Computed values

When AlBiGaP in #9 is calculated with PET-MAD-S 1.6 (machine-learned potential), the transverse speed of sound in a polycrystal is 2.495 km/s and the elastic Debye temperature is 280.3 K.
Experimentally, BaZr0.5Sn0.5O3 (alloy, Pm-3m) at ambient pressure has a band gap of 4.2 eV (UV-vis diffuse reflectance at room temperature). When the barium zirconium tin oxide Ba2ZrSnO6 in #225 (at p = 4 GPa) is calculated with DD-RSH-CAM, the calculated smallest direct gap is 7.502 eV.
When the Pd-Cu-Sn compound Pd2CuSn4 in #166 (+0.8% equibiaxial strain in (10-10)) is calculated with MACE-MPA-0 (machine-learned potential) (remark: without LO-TO splitting), the highest zone-center phonon frequency is 187 cm⁻¹.
When the vanadium boride V2B in #140 is calculated with PET-OMat-S (machine-learned potential), the volume is 11 Å³ per atom.